First-principles data

TaWN2 in Pmm2, -1.5% equibiaxial strain in (100) by rev-vdW-DF2 => cell volume per atom 10.2 Å³ per atom
Ta3N5 in Imm2, +1.5% biaxial strain in the (001) plane by LDA => cell volume per atom 11.4 Å³ per atom; vs experiment: unstrained Ta3N5 (Cmcm): volume = 12.82 Å³/atom (diffraction)
CuAlSiO4 in I2_12_12_1, P = 3 GPa by rigid-ion Morse (force field) => cell volume per atom 9.6 Å³ per atom
Mo3SnS5Se3 in P3m1, -3% [11-20] uniaxial strain by PBE+D3(BJ) => cell volume per atom 18.9 Å³ per atom
SnZn2S3 in P3m1 by MACE-MPA-0 (machine-learned potential) => cell volume per atom 23.7 Å³ per atom
CoF2 in P4_2/mnm, -1.6% equibiaxial strain in (001) by LDA => cell volume per atom 10.7 Å³ per atom; vs experiment: unstrained CoF2 (P42/mnm): volume = 11.69 Å³/atom (diffraction)
MgCdTe2 in P3m1 by PBEsol => cell volume per atom 33.8 Å³ per atom
ordered CdSn0.5Ge0.5O3 in R3 by MACE-MPA-0 (machine-learned potential) => cell volume per atom 12.7 Å³ per atom
orthorhombic NiGe in Pnma, +0.8% uniaxial strain along [100] by MACE-MPA-0 (machine-learned potential) => cell volume per atom 13.7 Å³ per atom; vs experiment: unstrained NiGe (Pnma): volume = 13.40 Å³/atom (diffraction)
SrSnS3 in Pnma, +1.5% [100] uniaxial strain by PBEsol => cell volume per atom 22.3 Å³ per atom
ordered ZnS0.875Se0.125 in P3m1, +2% [0001] uniaxial strain by LDA => cell volume per atom 19.1 Å³ per atom
TiSn2S5Se in P3m1 by LDA => cell volume per atom 21.1 Å³ per atom
TaMo in R-3m, +4.5% equibiaxial strain in (0001) by PBEsol => cell volume per atom 17.2 Å³ per atom
Li2VInO4 in P2/m by SevenNet-0 (machine-learned potential) => cell volume per atom 10.5 Å³ per atom
cubic BaTiO3 by PBE => cell volume per atom 13.1 Å³ per atom; vs experiment: volume = 13.14 Å³/atom (298 K, diffraction)
open-framework Si (Si24) by RPBE => cell volume per atom 22.5 Å³ per atom; vs experiment: Si (Fd-3m): volume = 20.02 Å³/atom (diffraction)
Si3C2Ge in Imm2, -1% biaxial strain in the (001) plane by r2SCAN => cell volume per atom 13.0 Å³ per atom
Sn3SSe2 in P-3m1 by LDA => cell volume per atom 24.8 Å³ per atom
Ti2VWSi8 in C222 by PBE => cell volume per atom 13.7 Å³ per atom
MnVS4 in Cmmm by PBE (remark: doubtful) => cell volume per atom 17.5 Å³ per atom
HfSnSe4 in Cmmm by PBEsol => cell volume per atom 26.3 Å³ per atom
B4N3As in P3m1 by GFN1-xTB (tight binding) => cell volume per atom 7.7 Å³ per atom
IrCo2NiSi8 in R3m by GFN1-xTB (tight binding) => cell volume per atom 14.7 Å³ per atom
La2YAlO6 in C2/m by LDA => cell volume per atom 12.6 Å³ per atom
PbCdSTe in P4/mmm, P = 1 GPa by PET-OMat-S (machine-learned potential) => cell volume per atom 28.2 Å³ per atom
MnZnPd2 in Pmmm by PET-OMat-S (machine-learned potential) => cell volume per atom 14.8 Å³ per atom
CrNiTe2 in P-3m1, -1.5% uniaxial strain along [11-20] by PBEsol => cell volume per atom 18.8 Å³ per atom
KNbO3 in P4mm by SCAN => cell volume per atom 13.2 Å³ per atom; vs experiment: volume = 12.98 Å³/atom (diffraction)
InAl2AsP2 in Cm by PBE => cell volume per atom 23.4 Å³ per atom
GaN, -2% equibiaxial strain in (0001) by r2SCAN => cell volume per atom 11.0 Å³ per atom; vs experiment: unstrained GaN (P63mc): volume = 11.52 Å³/atom (diffraction)
MgCdZn2O4 in P3m1 by PET-OMAD-S (machine-learned potential) => cell volume per atom 12.8 Å³ per atom
rammelsbergite (NiAs2), +0.8% equibiaxial strain in (001) by PBE => cell volume per atom 16.9 Å³ per atom; vs experiment: unstrained NiAs2 (Pnnm): volume = 16.29 Å³/atom (diffraction)